First-principles data

[rev-vdW-DF2] CdMgO2 (P4mm, #99), using the MgGeO2 cell parameters: calculated bandgap = 0.00 eV
[DFT (LDA)] NbS2 (niobium disulphide) (P-3m1, #164), (0001) biaxial strain, ε∥ = +3%, ε⊥ = 0: calculated bandgap = 0.00 eV [observed: unstrained NbS2 (phase not stated): band gap = 0 eV (a metal, no gap)]
[DFT-HSE06] C5Ge2Si3 (P3m1, #156): calculated bandgap = 2.71 eV
[LAK] NbPI (P-6m2): calculated bandgap = 0.00 eV
[PBE0@PBE] thortveitite-type magnesium pyroarsenate, (001) plane strained biaxially by +2%: calculated bandgap = 5.59 eV
[GW (G0W0 from PBE)] AlInSb2 (P3m1, #156), -1% [11-20] uniaxial strain: calculated bandgap = 0.90 eV
[PBE+D3] K2NaCl3 (P-3m1), P-3m1 order with 33% unlike pairs: calculated bandgap = 5.02 eV
[DFT-PBE] PbZnTe2 (R-3m), at 4 GPa: calculated bandgap = 0.00 eV
[DFT-PBE] O6PbRb2SSe (R-3m, #166), using the Rb2CdSeSO6 cell parameters: calculated bandgap = 3.17 eV
[PBEsol0] SnO2 (P3121): calculated bandgap = 3.99 eV [observed: SnO2 (P42/mnm): band gap = 3.3 eV (powder, diffuse-reflectance absorption edge)]
[r²SCANh] HfNCl (R-3m), +0.5% biaxial strain in the (0001) plane: calculated bandgap = 3.18 eV [observed: unstrained HfNCl (β, R-3m): band gap = 3.5 eV (indirect, approximate)]
[DFT-HSE06] HgSe2Zn (P3m1, #156), (10-10) plane strained biaxially by +0.8%: calculated bandgap = 0.69 eV
[PBE0@PBE] LaLuO3 (P21/m): calculated bandgap = 6.70 eV [observed: LaLuO3 (perovskite, Pnma): optical gap = 5.6 eV]
[HSE06@PBE] BaCaOSe (P4/mmm, #123), 3 GPa: calculated bandgap = 3.15 eV
[DFT-HSE06] O6Sc2SrTi (R32, #155): calculated bandgap = 3.48 eV
[DFT-PBEsol] Co3Ni3S3Sn4Te (Cm, #8), -2.4% [010] uniaxial strain: calculated bandgap = 0.00 eV
[GW (G0W0 from PBE)] anatase (titania), relaxed from anatase: calculated bandgap = 3.58 eV [observed: band gap = 3.2 eV (anatase, bulk)]
[DFT (LDA)] InSi (P63mc, #186): calculated bandgap = 0.00 eV
[DFT-PBE] N7NbTi4Zr2 (R-3m, #166): calculated bandgap = 0.00 eV
[DFT-r2SCAN] Au4NaSb2 (R-3m, #166), using the NaPt4Sb2 cell parameters: calculated bandgap = 0.00 eV
[DFT (LDA)] CoPtSi2 (Pm, #6), 3 GPa: calculated bandgap = 0.00 eV
[DFT (LDA)] F3N3Sc4 (C2, #5): calculated bandgap = 1.76 eV
[DFT-PBE] Cu2GaInSe4 (I-42m, #121): calculated bandgap = 0.00 eV
[rev-vdW-DF2] AuFeOS (R3m, #160), (0001) plane strained biaxially by -1.2%: calculated bandgap = 0.00 eV
[GW (G0W0 from PBE)] β-sodium disulfide (P63/mmc, #194), (0001) plane strained biaxially by -0.5%: calculated bandgap = 2.93 eV
[r²SCANh] Tl3TaSe4 (thallium tantalum selenide) (I-43m, #217): calculated bandgap = 2.85 eV
[optB86b-vdW] AlGaO3 (R-3, #148): calculated bandgap = 4.15 eV [observed: AlGaO3 (alloy, R-3c): band gap = 6.45 eV (film, XPS energy-loss onset)]
[PBE0] diopside (calcium magnesium metasilicate) (C2/c, #15): calculated bandgap = 7.76 eV
[DFT (LDA)] GaO3Sc (P63/mmc, #194), (11-20) plane strained biaxially by +2.4%: calculated bandgap = 2.58 eV
[DFT-PBEsol] Al8BC5 (R-3m, #166), +1.6% [0001] uniaxial strain: calculated bandgap = 0.00 eV
[r²SCANh] AsCl2KTi (P-6m2, #187): calculated bandgap = 0.43 eV
[GW (G0W0 from PBEsol)] In2GaAlN4 (P3m1): calculated bandgap = 1.12 eV